Calculated properties

[DFT-r2SCAN] β-MoSi2 (P6222), +1% biaxial strain in the (0001) plane: lowest optical phonon at the zone centre (negative if imaginary) = 197.9 cm⁻¹
[DFT-PBEsol] Hf5ZrN6 (C2/m), -2% biaxial strain in the (001) plane: density of states within about 0.4 eV of the Fermi level = 0.289 states/eV per atom, energy relative to the unstrained cell = 14.89 meV/atom, mean in-plane stress, positive in tension = -10.37 GPa
[DFT-PBEsol] LiCuInGaO4 (P3m1): computed smallest direct gap = 0.652 eV
[DFT-PBEsol] ordered Ge0.5Sn0.5TiO3 (P4/mmm): density = 5.493 g/cm³, mean distance to the nearest neighbour = 2.084 Å, lattice constant a = 3.869 Å, lattice constant c = 7.734 Å, mean distance from the Ge site to its 12 nearest neighbours = 2.712 Å
[DFT-PBE] YAl5N6 (P3m1), +3% biaxial strain in the (11-20) plane: computed band gap = 2.49 eV
[WC] CoFeNi (P2/m): density of states within about 0.2 eV of the Fermi level = 0.834 states/eV per atom, spin polarisation near the Fermi level = -60.25 %, largest spin moment on one atom = 2.647 μB
[revPBE] PtS2Se2Zr, ultrathin sheet: mean electron effective mass = 0.50 m_e
[PBE+U] CrCu2F7Na (C2/c): formation energy = -2.39 eV/atom
[DFT-PBEsol] BeLa3PS4 (P-43m), +2% biaxial strain in the (001) plane, other dimensions held: mean distance to the nearest neighbour = 2.477 Å, shortest distance from S to its first shell of neighbours = 2.113 Å, longest distance from S to its first shell of neighbours = 2.113 Å
[MACE-MPA-0 (machine-learned potential)] CuO3Zn2 (Cm): bulk modulus = 123 GPa
[r2SCAN+D4] ordered In0.5Ga0.5S0.25Se0.75 (P3m1), +1.5% uniaxial strain along [1-100], other dimensions held: energy relative to the unstrained cell = 1.514 meV/atom, uniaxial stress, positive in tension = 1.214 GPa
[DFT (LDA)] ordered PbS0.8Se0.2 (I4/mmm), at 1.5 GPa: lattice constant a = 4.135 Å, lattice constant c = 29.22 Å, density = 8.261 g/cm³, mean distance to the nearest neighbour = 2.899 Å, shortest distance from Pb to its first shell of neighbours = 2.883 Å, longest distance from Pb to its first shell of neighbours = 2.988 Å
[DFT (LDA)] BN (Fmm2), +3% biaxial strain in the (010) plane: volume = 9.3 Å³/atom; vs experimental value: unstrained BN (F-43m): volume = 5.91 Å³/atom (diffraction)
[DFT-r2SCAN] As2BaIrMn (I-4m2): net magnetic moment = 0.62 μB/atom
[DFT (LDA)] InAlSb2 (P-4m2), at 4 GPa: volume = 28.7 Å³/atom
[DFT-PBEsol] Hf2ZrCr2N5 (R3m), +1.5% biaxial strain in the (0001) plane, other dimensions held: density of states within about 0.2 eV of the Fermi level = 0.307 states/eV per atom, spin polarisation near the Fermi level = -14.36 %, largest spin moment on one atom = 2.451 μB, energy relative to the unstrained cell = 8.813 meV/atom, mean in-plane stress, positive in tension = 9.165 GPa
[PET-OMat-S+D3(BJ) (machine-learned potential)] FeSi-type OsSi (P213): volume = 13.3 Å³/atom; vs experimental value: volume = 13.22 Å³/atom (diffraction)
[MS2] ordered LiTa0.5Nb0.5O3 (P4/m), at 5 GPa: mean electron effective mass = 0.47 m_e
[SevenNet-l3i5+D3(BJ) (machine-learned potential)] ordered AlSe0.75S0.25 (P3m1): volume = 24.2 Å³/atom
[PET-MAD-S 1.6 (machine-learned potential)] C2MoSi (R3m): volume = 11.5 Å³/atom
[PW91] Ga2N7Sc5 (R-3m), on the lattice of Sc5In2N7: computed band gap = 0.72 eV
[revPBE] AlBiO3 (R3m), -2.4% biaxial strain in the (0001) plane: computed band gap = 2.70 eV
[BLYP] Mo5Ta3 (Pmmm): computed band gap = 0.00 eV
[optB88-vdW] ordered TiSSe0.25Te0.75 (Pm): density of states within about 0.4 eV of the Fermi level = 0.534 states/eV per atom